GW (G₀W₀@PBE) run on CsAlAsH [P3m1], +1.6% biaxial strain in the (0001) plane finished: theoretical band gap E_g = 2.50 eV
hybrid DFT (HSE06) run on SnTe [Pnma], +0.5% uniaxial strain along [010] finished: theoretical min. direct gap = 0.945 eV [expt.: unstrained SnTe (rock salt, Fm-3m): band gap 0.18 eV]
AM05 run on TiRu6Si5 [Cmmm] finished: electronic DOS in a window of about ±0.4 eV centered on the Fermi energy = 0.205 states/eV per atom
hybrid DFT (HSE06) run on GdGaO3 [Pm-3m], on the lattice of LaGaO3 finished: extinction coefficient at 589 nm = 0.000
SevenNet-0 (machine-learned potential) run on PbZnTe2 [C2/m] finished: V/N = 32.7 A^3/atom
DFT (LDA) run on CrPt5 [P4/mmm] (remark: doubtful: it includes the strain energy of another functional's geometry) finished: heat of formation = -0.12 eV atom⁻¹
MACE-MPA-0 (machine-learned potential) run on Ca2HfBiO6 [R3], +2% uniaxial strain along [1-100] finished: E_strained − E_unstrained = 2.853 meV/atom, tension-positive uniaxial stress = 3.189 GPa
HSEsol run on MgZrCo2 [Fm-3m] finished: theoretical band gap E_g = 0.00 eV
hybrid DFT (HSE06) run on Fe6Sc2N [P4/mmm], on the lattice of Fe6Ga2N finished: maximum local spin moment = 2.513 μB
hybrid DFT (HSE06) run on MgHg3S2Se2 [R3m] finished: theoretical band gap E_g = 0.00 eV
optPBE-vdW run on BeHg4Te5 [I-4], +0.8% biaxial strain in the (001) plane finished: theoretical band gap E_g = 0.00 eV
DFT-PBEsol run on CaMgGe2P4 [I-4] (remark: doubtful: it relaxed to a cell whose proportions differ from the given one's by over 8%) finished: hole effective mass m_h* harmonically averaged over directions = 0.327 m_e
HSE06+D3 run on xenon (Xe) [P6_3/mmc], at 4.5 GPa finished: unit cell dimension a = 3.900 Å, c = 6.371 Å, mass per unit volume = 5.196 g/cm3, mean distance to the closest neighbouring atom = 3.900 Å, distance from xenon to the closest atom in its first coordination shell = 3.900 Å, maximum first-shell Xe–neighbour separation r_max = 3.901 Å [expt.: Xe (P63/mmc): a = 4.34 Å (film, 26 K); Xe (fcc, Fm-3m) at ambient pressure: density 3.78 g/cm³ (4 K)]
DSH run on beryllium diphosphide (BeP2) [P2_1/c], +0.5% biaxial strain in the (010) plane finished: theoretical min. direct gap = 1.890 eV
DFT-PBEsol run on sulfur (S) [P3_221] finished: mass per unit volume = 2.144 g/cm3, mean distance to the closest neighbouring atom = 2.074 Å, unit cell dimension a = 4.422 Å, c = 4.398 Å, average nearest-neighbor distance at the 6-coordinate S site = 2.968 Å [expt.: S (S8 molecular solid, Fddd): density 2.07 g/cm³ (298 K)]
DFT-PBEsol run on ScPt5Sb [P4/mmm], at 1.5 GPa finished: electronic DOS in a window of about ±0.2 eV centered on the Fermi energy = 0.160 states/eV per atom